Computed values

According to rVV10, Ga3TeSe2 (No. 8) (under biaxial strain of +1% in the (001) plane) has an atomic volume of 28.2 Å3/atom.
At the r²SCAN+D3(BJ) level, Cu3IrPt2 (No. 123) shows an atomic volume of 13.1 Å3/atom.
According to SCAN+rVV10, AuScO3 (No. 65) has an atomic volume of 12.7 Å3/atom.
According to rMS-RPBEl, cubic V3Si has an atomic volume of 12.9 Å3/atom. Experimentally, it has a volume of 13.24 Å³/atom (diffraction).
According to SevenNet-0 (machine-learned potential), scheelite-type ZnCaF4 has an atomic volume of 13.4 Å3/atom. In the lab, it shows a volume of 13.00 Å³/atom (diffraction).
At the PET-OMAD-S (machine-learned potential) level, Zn4HgTe3S2 (No. 1) shows an atomic volume of 25.2 Å3/atom.
According to optB86b-vdW, PdRb2H2 (No. 139) has an atomic volume of 23.0 Å3/atom.
At the GGA-PBEsol level, Ga2AsSb (P3m1) (+2.4% uniaxial strain along [11-20]) shows an atomic volume of 25.9 Å3/atom.